Pd2HfGa [Fm-3m, no. 225]
functional: r2SCANh
net moment: 0.0 μB/atom

FeSiO3 [Pbca]
functional: revPBE+D3
remark: D3 may have made this false; it relaxed far from the starting structure; in its own antiferromagnetic order
net moment: 0.0 μB/atom

Ba2GdInSe5 [Cmc21, no. 36]
functional: rVV10
remark: in its own antiferromagnetic order
net moment: 0.0 μB/atom

Mn2Al3Si3O11(OH)3 [P21/m]
functional: HSE
remark: in its own antiferromagnetic order
net moment: 0.0 μB/atom

Cu2MnIn [Fm-3m, no. 225]
functional: r2SCANh
net moment: 1.0 μB/atom
measured: saturation moment per atom = 1 μB (moment per Mn)

PrNi5 [P6/mmm, no. 191]
functional: r2SCAN+D3
remark: 4f moments left out
net moment: 0.3 μB/atom

Ba2BiFeS5 [Pnma, no. 62]
functional: BLYP
remark: in its own antiferromagnetic order
net moment: 0.0 μB/atom

MnNb2O6 [Pbcn, no. 60]
functional: HSE
remark: in its own antiferromagnetic order
net moment: 0.0 μB/atom